Simulation summary

r2SCAN+U shifted to the HSE06 gap run on CeF₆NaRb₂ (space group I4/m) finished: refractive index at 589 nm (across c) = 1.45, refractive index at 589 nm (along c) = 1.46
r2SCAN+U+rVV10 shifted to the HSE06 gap run on C₁₄H₂₆MnO₂₀S₂ (space group P1̄) finished: refractive index at 589 nm (at 23° from b) = 1.52, refractive index at 589 nm (at 11° from a) = 1.74, refractive index at 589 nm (at 14° from c) = 1.80
r2SCAN+U shifted to the HSE06 gap run on KNa2BaFeTi3Si4O18 (space group P1) finished: refractive index at 589 nm (along b) = 1.80, refractive index at 589 nm (at 25° from c) = 1.85, refractive index at 589 nm (at 10° from a) = 1.89
r2SCAN shifted to the HSE06 gap run on Ca₂H₈Hf (space group Imm2) finished: refractive index at 589 nm (along a) = 2.32, refractive index at 589 nm (along b) = 2.42, refractive index at 589 nm (along c) = 2.34
r2SCAN shifted to the HSE06 gap run on Mg6Pb2Ge (space group Immm) finished: refractive index at 589 nm (along a) = 5.23, refractive index at 589 nm (along b) = 5.17, refractive index at 589 nm (along c) = 5.09
r2SCAN+rVV10 shifted to the HSE06 gap run on BiHo₃K₄Te₈ (space group R3̄m) finished: refractive index at 589 nm (across c) = 3.17, refractive index at 589 nm (along c) = 2.73
r2SCAN+rVV10 shifted to the HSE06 gap run on Ti(SO₄)₂·2H₂O (space group P2₁/c) finished: refractive index at 589 nm (along b) = 1.76, refractive index at 589 nm (nearly perpendicular to the bc plane) = 1.80, refractive index at 589 nm (at 3° from c) = 1.84
r2SCAN shifted to the HSE06 gap run on O₃PuSc (space group Pnma) finished: refractive index at 589 nm (along a) = 2.16, refractive index at 589 nm (along b) = 2.20, refractive index at 589 nm (along c) = 2.19
r2SCAN shifted to the HSE06 gap run on NaCN2H (space group Pbcm) finished: refractive index at 589 nm (along a) = 1.55, refractive index at 589 nm (along b) = 1.98, refractive index at 589 nm (along c) = 1.48
r2SCAN shifted to the HSE06 gap run on PdPtS₂ (space group Pmmm) finished: refractive index at 589 nm (along a) = 3.76, refractive index at 589 nm (along b) = 3.48, refractive index at 589 nm (along c) = 4.81
r2SCAN+rVV10 shifted to the HSE06 gap run on N2S3Cl2 (space group P21) finished: refractive index at 589 nm (at 39° from a) = 2.44, refractive index at 589 nm (along b) = 2.51, refractive index at 589 nm (at 25° from c) = 2.86
r2SCAN shifted to the HSE06 gap with spin–orbit coupling run on Cl₆LiRbTe (space group P312) finished: refractive index at 589 nm (across c) = 2.04, refractive index at 589 nm (along c) = 2.00
r2SCAN+rVV10 shifted to the HSE06 gap run on hydrogen sulfide (space group Pbcm) finished: refractive index at 589 nm (along a) = 1.76, refractive index at 589 nm (along b) = 1.81, refractive index at 589 nm (along c) = 1.80 [observed: H2S (Pbcm): refractive index = 1.633 (film, at 670 nm, 80 K, two-angle laser interferometry)]
r2SCAN shifted to the HSE06 gap run on Ca₄O₁₀Ti₃ (space group I4/mmm) finished: refractive index at 589 nm (across c) = 2.20, refractive index at 589 nm (along c) = 2.23
r2SCAN shifted to the HSE06 gap run on F₈GaHgNa₂ (space group Cmmm) finished: refractive index at 589 nm (along a) = 0.00, refractive index at 589 nm (along b) = 1.74, refractive index at 589 nm (along c) = 1.55
r2SCAN shifted to the HSE06 gap run on FrN₂P (space group C2/c) finished: refractive index at 589 nm (along b) = 1.83, refractive index at 589 nm (perpendicular to the bc plane) = 1.84, refractive index at 589 nm (along c) = 1.92